formula  space group  system  measured  method  result
VNbO5  P4/nmm  -  -  PET-OMat-S+D3(BJ) (machine-learned potential)  K<sub>0</sub> 57 GPa
Sc-Pt-Ni-Cu compound ScPtNiCu  Pmmm  -  -  mBEEF  V/N 13.9 Å3/atom
TiPtAl2  Fm-3m  -  -  WC  density of states within about 0.2 eV of the Fermi energy 0.681 states/eV per atom; ⟨v<sub>F</sub>⟩ 2.846 10⁵ m/s; degree of spin polarisation around E<sub>F</sub> 67.71 %; highest spin moment of any atom 1.423 μB
InGaZnO4  R3m  -3% biaxial strain in the (11-20) plane, other dimensions held  unstrained InGaZnO4 (R-3m): band gap 3.27 eV (powder, optical gap)  optB88-vdW  calculated energy gap 1.50 eV
Zr-Nb-Ag compound Zr<sub>2</sub>NbAg  P4/mmm  -  -  PBEsol  single-crystal elastic constant C13 99.67 GPa; single-crystal elastic constant C33 136.0 GPa; single-crystal elastic constant C44 60.43 GPa; direction-averaged ω<sub>p</sub> 4.664 eV; Drude plasma frequency for light polarized in the basal plane 4.774 eV; Drude plasma energy ħω_p along the c axis 4.436 eV
ordered Cd<sub>2</sub>PdGa<sub>0.5</sub>Al<sub>0.5</sub>  P-6m2  on the lattice of Mg4Pd2GaAl  -  optB86b-vdW  calculated energy gap 0.00 eV
B1 ZnSe  -  +3% biaxial strain in the (001) plane  -  LDA  lowest optical-branch frequency at the BZ center (negative for an imaginary mode) -52.49 cm-1
cubic InN  -  -1.2% biaxial strain in the (001) plane  unstrained InN (P63mc): thermal conductivity 120 W/(m K) (295 K); unstrained InN (wurtzite, P63mc): thermal conductivity 1 W/(cm K) (300 K)  PET-OMAD-S+D3(BJ) (machine-learned potential)  average lattice thermal conductivity at 300 K 101.2 W m-1 K-1; lattice contribution to the thermal conductivity normal to the c axis at 300 K 99.02 W m-1 K-1; lattice contribution to the c-axis thermal conductivity at 300 K 105.6 W m-1 K-1; average lattice thermal conductivity of the isotopically pure crystal at 300 K 102.2 W m-1 K-1